beta-Co; PBEsol; mean atomic volume: 10.4 Å3/atom; vs measured: volume = 11.13 Å³/atom (291 K, diffraction)
ZrMoN2 (P-3m1), +0.5% biaxial strain in the (0001) plane; PBEsol; mean atomic volume: 10.9 Å3/atom
ordered Sn0.5Ge0.5Te (P4/mmm), +1% biaxial strain in the (001) plane; PBE; mean atomic volume: 30.7 Å3/atom
InGa3Al2N6 (Cm), -1% biaxial strain in the (001) plane; r2SCAN; mean atomic volume: 11.5 Å3/atom
LaYO3 (P3m1), -1.2% biaxial strain in the (0001) plane; PET-OMat-S (machine-learned potential); mean atomic volume: 15.1 Å3/atom
ordered ZnTe0.25S0.25Se0.5 (P3m1), +1% biaxial strain in the (0001) plane; r2SCAN; mean atomic volume: 23.7 Å3/atom
ordered PbS0.25Se0.5Te0.25 (Pmm2), -4.5% biaxial strain in the (001) plane; rev-vdW-DF2; mean atomic volume: 29.8 Å3/atom
Cu2GaAlO4 (P2/m); PBEsol; mean atomic volume: 10.4 Å3/atom
TlSbS2 (R-3m); PET-OMat-S (machine-learned potential); mean atomic volume: 26.3 Å3/atom; vs measured: TlSbS2 (P-1): volume = 26.66 Å³/atom (diffraction)
MnNiB2P2 (Pm); PBEsol; mean atomic volume: 10.6 Å3/atom
ordered Ge0.5Sn0.5O2 (Cmmm); PBEsol; mean atomic volume: 10.8 Å3/atom
ordered BaAl2As0.5P1.5 (P21); PBE+D4; mean atomic volume: 23.9 Å3/atom
AuBiNb2O6 (Pmm2), -3% biaxial strain in the (100) plane; PBEsol; mean atomic volume: 12.5 Å3/atom
hcp Al (P63/mmc); PET-OMat-S (machine-learned potential); mean atomic volume: 16.5 Å3/atom; vs measured: Al (Fm-3m): volume = 16.41 Å³/atom (diffraction)
clinopyroxene MgGeO3 (C2/c), +3% uniaxial strain along [001]; rigid-ion Morse (force field); mean atomic volume: 12.4 Å3/atom; vs measured: unstrained MgGeO3 (C2/c): volume = 10.88 Å³/atom (293 K, diffraction)
ordered InP0.25As0.75 (Pmm2); PET-MAD-S 1.6 (machine-learned potential); mean atomic volume: 27.7 Å3/atom
NbVN2 (Imm2); PET-OMat-S (machine-learned potential); mean atomic volume: 9.9 Å3/atom
Ir2RhNiAl4 (P4mm), +0.75% biaxial strain in the (001) plane; PBE; mean atomic volume: 13.3 Å3/atom
KLiNb2O6 (R3); PBE; mean atomic volume: 15.6 Å3/atom
SrSnBi2 (I4/mmm), +1.6% uniaxial strain along [110]; PBEsol; mean atomic volume: 30.3 Å3/atom
Ti4CN3 (Cmmm), -0.8% biaxial strain in the (010) plane; GFN1-xTB (tight binding); mean atomic volume: 9.3 Å3/atom
VGe2Sb (R3m); PBEsol; mean atomic volume: 19.1 Å3/atom
cubic perovskite BaMoO3, at 20 GPa; PW91+U; mean atomic volume: 12.3 Å3/atom
costibite CoSbS (Pmn21), at 5 GPa; PET-OMat-S (machine-learned potential); mean atomic volume: 16.5 Å3/atom; vs measured: CoSbS (Pmn21) at ambient pressure: volume = 17.15 Å³/atom (diffraction)